PBE predicts that the (112̄0) surface plane of trigonal As1 Ga2 N1 [P3m1] (5.4-Å-thick slab) has an E_vac − E_VBM of 5.06 eV.
PBE gives a sheet of HfSSe [P3m1] (3 layers) (remark: doubtful) an E_vac − E_VBM of 5.80 eV.
PBE+U gives the (100) surface plane of tetragonal Hf1 O6 Sr2 Ti1 [I4/m] (8.4-Å-thick slab) an E_vac − E_VBM of 5.88 eV.
PBEsol predicts that the (112̄0) surface plane of trigonal Al2 Ga1 Sb3 [P3m1] (4.3-Å-thick slab) has an E_vac − E_VBM of 5.04 eV.
PBEsol+D3(BJ) predicts that the (110) surface plane of Nowotny–Juza LiCdAs (4.5-Å-thick slab) has an E_vac − E_VBM of 4.35 eV.
r2SCAN predicts that a (010) film of MgZn2O3 (about 15 Å thick ({110} on the underlying cubic axes)) has an E_vac − E_VBM of 6.33 eV.
LDA predicts that the (112̄0) surface plane of rhombohedral Cd1 Pb1 S1 Se1 [R3m] (4.0-Å-thick slab) has an E_vac − E_VBM of 5.27 eV.
PBEsol gives the (010) surface plane of orthorhombic O4 Si1 Sn1 [Cmmm] (6.5-Å-thick slab) an E_vac − E_VBM of 7.57 eV.
HSE06@PBE predicts that a freestanding sheet of monoclinic Au1 I4 Li1 [P2₁/c] (2 layers thick) has an E_vac − E_VBM of 6.57 eV.
HSE06@PBE gives the (110) surface of rock-salt PbSe [Fm-3m] (13.1 Å film) an E_vac − E_VBM of 4.81 eV.
HSE06 gives a freestanding sheet of Bi3 S2 Sc1 Se2 Te2 (remark: doubtful) an E_vac − E_VBM of 6.38 eV.
PBE+D3 gives the (112̄0) surface plane of rhombohedral Lu1 Na1 S2 [R3̄m] (7.6-Å-thick slab) an E_vac − E_VBM of 4.87 eV.
LDA predicts that the (001) surface of BaTeO3 [P21/m] (20.3 Å film) has an E_vac − E_VBM of 5.36 eV.
PBE+D3(BJ) predicts that a freestanding sheet of monoclinic Ga2 Se1 Te1 [Cm] (2 layers thick) (remark: doubtful) has an E_vac − E_VBM of 5.31 eV.
PBEsol predicts that the (100) surface of Sc3In2AlN6 [C2/m] (14.3 Å film) has an E_vac − E_VBM of 4.02 eV.
PBEsol+D3 gives the (11-20) surface of In2PAs [R3m] (10.7 Å film) an E_vac − E_VBM of 5.04 eV.
r2SCAN gives a freestanding sheet of monoclinic Hf4 Se10 Zr1 [C2/m] (1 layer thick) an E_vac − E_VBM of 5.91 eV.
HSE06@PBE gives the (100) surface plane of tetragonal Al1 O4 P1 [I4̄] (7.6-Å-thick slab) an E_vac − E_VBM of 9.77 eV.
PBE+D3(BJ) gives the (110) surface of zinc-blende AlP [F-43m] (17.4 Å film) an E_vac − E_VBM of 5.68 eV.
PBEsol+D3(BJ) gives a freestanding sheet of rhombohedral Bi1 Sb1 Se2 Te1 [R3m] (2 layers thick) an E_vac − E_VBM of 5.19 eV.
PBEsol predicts that the (112̄0) surface plane of rhombohedral Cd1 S2 Zn1 [R3m] (7.9-Å-thick slab) has an E_vac − E_VBM of 6.04 eV.
PBE predicts that a freestanding sheet of 2H-WS₂ (2 layers thick) has an E_vac − E_VBM of 5.36 eV. As measured, WS2 (R3m) has an ionisation energy of 5.74 eV (film, 1 layer).
PBE+D3 predicts that a freestanding sheet of alpha-Bi₂Se₃ (2 layers thick) has an E_vac − E_VBM of 5.71 eV.
PBEsol predicts that a sheet of Pb2SeS has an E_vac − E_VBM of 4.39 eV.